First-principles data

hybrid DFT (HSE06) run on sulvanite-type Cu3NbS4 in #215 finished: formation energy = -0.74 eV per atom
DFT (r2SCAN) run on PaOsB4 in Cmmm finished: formation energy = -0.61 eV per atom
DFT (r2SCAN) run on Mn3Pt in #194 finished: formation energy = -0.46 eV per atom
r²SCAN+rVV10 run on AgCl6Rb2Rh in #225 finished: formation energy = -1.48 eV per atom
DFT (r2SCAN) run on CaMnO3 in #167 finished: formation energy = -2.61 eV per atom; vs lab value: CaMnO3 (Pnma): formation enthalpy -1238 kJ/mol (powder)
DFT (r2SCAN) run on O2Re in #87 finished: formation energy = -1.50 eV per atom; vs lab value: O2Re (phase not stated): formation enthalpy -423 kJ/mol (298 K)
hybrid DFT (HSE06) run on Cs2F6Ti in #164 finished: formation energy = -3.42 eV per atom
DFT (PBE) run on Cs3Br2Cl in Immm finished: formation energy = -1.87 eV per atom
DFT (r2SCAN) run on PbNbSe3 in Pma2 finished: formation energy = -0.83 eV per atom
DFT (PBE) run on LaN2 in #139 finished: formation energy = -0.82 eV per atom
DFT (r2SCAN) run on Rh2Ru4Sb3Ti3 in #164 finished: formation energy = -0.49 eV per atom
r²SCAN+rVV10 run on HRbTe2V2 in #123 finished: formation energy = -0.75 eV per atom
r²SCAN+rVV10 run on AlLaSiTe in #164 finished: formation energy = -0.78 eV per atom
DFT (r2SCAN) run on AuBe2 in #139 finished: formation energy = 0.02 eV per atom
DFT (PBE) run on AlMnSi in #99 finished: formation energy = -0.35 eV per atom
hybrid DFT (HSE06) run on FNZr in #14 finished: formation energy = -2.71 eV per atom